Calculated properties

Crystal & Space group & System & Method & Remark & Result & expt. \\
\hline
L10 PtCo & P4/mmm & uniaxial strain ε = +2.4% along [110] & PBEsol & - & net magnetic moment 1.1 μB/atom & unstrained PtCo (P4/mmm): net moment 1.2 μB/atom \\
ZrNa$_{2}$RbKTe$_{4}$ & P2 & - & DD-RSH-CAM & - & computed smallest direct gap 3.586 eV & - \\
TiTa$_{2}$Mo$_{5}$ intermetallic & I4/mmm & - & PET-OMat-S (machine-learned potential) & - & lowest optical phonon at the zone centre (negative if imaginary) 132.4 cm⁻¹ & - \\
NaSbSe2 & R-3m & - & PET-OMat-S+D3(BJ) (machine-learned potential) & - & mean lattice thermal conductivity at 300 K 1.711 W/(m K); lattice thermal conductivity across the c axis at 300 K 1.952 W/(m K); lattice thermal conductivity along the c axis at 300 K 1.228 W/(m K); mean lattice thermal conductivity at 300 K with a single isotope of each element 1.718 W/(m K) & - \\
CaFe2Si2 & Fmmm & - & BEEF-vdW & - & net magnetic moment 0.3 μB/atom & - \\
GaAgGeS$_{4}$ & I$\bar{4}$ & - & SOGGA & - & computed smallest direct gap 2.009 eV & GaAgGeS4 (Fdd2): band gap 2.8 eV \\
CaAl$_{3}$Zn intermetallic & I4mm & in the unit cell of CaMg$_{3}$Zn & LAK & - & density of states within about 0.2 eV of the Fermi level 0.250 states/eV per atom & - \\
Ca4MgTe5 & Immm & - & PBEsol & - & lowest optical phonon at the zone centre (negative if imaginary) 51.02 cm⁻¹; mean electronic relative permittivity 7.243; long-wavelength refractive index (mean over directions) 2.691 & - \\
BaGa$_{3}$Cd intermetallic & I4mm & - & HSE06 & - & density of states within about 0.2 eV of the Fermi level 0.345 states/eV per atom & - \\
PbLi$_{2}$GeS$_{4}$ & I$\bar{4}$2m & uniaxial strain ε = +2.4% along [001] & r2SCAN & without LO-TO splitting & highest zone-center phonon frequency 389 cm-1 & - \\
Pt2B & P63/mmc & +1.5% biaxial strain in the (0001) plane & PET-OMat-S (machine-learned potential) & - & lowest optical phonon at the zone centre (negative if imaginary) 25.06 cm⁻¹ & - \\
ScPt$_{2}$Zn$_{3}$ intermetallic & P6/mmm & biaxial ε$_{∥}$ = -0.5%, (0001) plane & PBEsol & without LO-TO splitting & highest zone-center phonon frequency 301 cm-1 & - \\